Ir6YCeB4 (space group P6/mmm, #191) was studied in DFT (r2SCAN), where its N(E) within ~0.4 eV of EF equals 0.434 states/eV per atom, its spin polarization around the Fermi energy equals 28.13 % and its largest local magnetic moment (spin contribution) equals 0.557 μ_B. Pt3Ni6TaTi2 (space group Pmm2, #25) was studied in AM05, where its N(E) within ~0.4 eV of EF equals 0.571 states/eV per atom. TiNb3O8 (space group Immm) (at 4 GPa) was studied in DFT (r2SCAN), where its N(E) within ~0.4 eV of EF equals 0.339 states/eV per atom. W3TaSi8 (space group Pmmm, #47) (+3% biaxial strain in the (001) plane) was studied in DFT-PBEsol, where its N(E) within ~0.4 eV of EF equals 0.219 states/eV per atom, its energy difference ΔE with respect to the unstrained lattice equals 34.97 meV atom⁻¹ and its mean in-plane stress (negative in compression) equals 12.93 GPa. Within DFT-PBEsol, Ni2Ti2GeSi (space group P2_1/m, #11) (-0.5% biaxial strain in the (010) plane) (remark: doubtful: the average over energy may be far from the value at the Fermi level itself, and can even change the other way) is found to have a N(E) within ~0.4 eV of EF of 0.540 states/eV per atom. Within DFT-PBEsol, Au7Fe (space group I4/mmm, #139) (-2% uniaxial strain along [110]) is found to have a N(E) within ~0.4 eV of EF of 0.724 states/eV per atom, a largest local magnetic moment (spin contribution) of 3.112 μ_B, an energy difference ΔE with respect to the unstrained lattice of 0.779 meV atom⁻¹ and a uniaxial tensile stress (negative in compression) of -0.827 GPa. ZrHfSi4 (space group Pmma, #51) (+1% biaxial strain in the (010) plane) was studied in LAK, where its N(E) within ~0.4 eV of EF equals 0.223 states/eV per atom. MnB2 (space group P6/mmm, #191) (+1.5% biaxial strain in the (0001) plane) was studied in DFT-PBEsol, where its N(E) within ~0.4 eV of EF equals 0.264 states/eV per atom, its largest local magnetic moment (spin contribution) equals 2.166 μ_B, its energy difference ΔE with respect to the unstrained lattice equals 5.763 meV atom⁻¹ and its mean in-plane stress (negative in compression) equals 9.226 GPa. As measured, unstrained MnB2 (P6/mmm) has an ordered moment of 2.6 μB (for Mn, by neutron diffraction).